Simulation summary

## MgZnGa3AlO8 [R3m, #160]
DFT (PBEsol) results
formation energy from the elements: -2.3 eV/atom

## C [Fd-3m, #227], (110) surface plane, 3.8 Å film, hydrogen-capped
RPBE results
surface energy referenced to the bulk and molecular H2: -0.721 J/m2

## GeSiO4 [C2221, #20]
HSE06@PBE results
calculated maximum bandgap in the neighbourhood of the Fermi energy: 6.301 eV
calculated energy gap between occupied and unoccupied states: 6.301 eV

## AlGa5P6 [Cm, #8], (010) surface plane, 5.8 Å film
revPBE+D3(BJ) results
CBM depth below vacuum: 4.9 eV

## Sn3SSe5, sheet
PBEsol+D3(BJ) results
remark: doubtful
CBM depth below vacuum: 5.3 eV

## Cu2SeBr [R3m], (11-20) surface, 3.9 Å film
DFT (PBEsol) results
E_vac − E_F: 5.4 eV

## Bi3SbSeTe5 [Pm, #6], sheet, 1 layer
PBE+D3 results
remark: doubtful
ionization energy: 4.4 eV

## LuScAu2Sn2 [P-4m2, #115]
DFT (PBEsol) results
remark: doubtful: it includes the strain energy of another functional's geometry
mixing energy relative to ScAuSn and LuAuSn in the F-43m structure: 3.410 meV per atom

## Ta3VO10 [Pm, #6], N_O defect (site 6 of 10), 5% N
PBE+U results
net spin magnetisation per cell: 1 μB
largest local magnetic moment (spin contribution): 0.275 μB

## Cd5HgS5Se [P31m, #157], As_S defect (next to 4 Cd), 6.67% As
r2SCAN meta-GGA results
net spin magnetisation per cell: 1 μB
largest local magnetic moment (spin contribution): 0.246 μB

## WSe2 [P63/mmc, #194], under -4.5% of biaxial strain in the (0001) plane
PBE+D3(BJ) results
calculated maximum bandgap in the neighbourhood of the Fermi energy: 0.740 eV
calculated energy gap between occupied and unoccupied states: 0.740 eV
expt.: unstrained WSe2 (2H, P63/mmc): band gap 1.2 eV

## Zr3TiC4 [Pm-3m], neutral Ti-on-Zr antisite, 32-atom cell, from the pure elements
r2SCAN+rVV10 results
remark: doubtful: it includes the strain energy of another functional's geometry
formation energy: 0.4 eV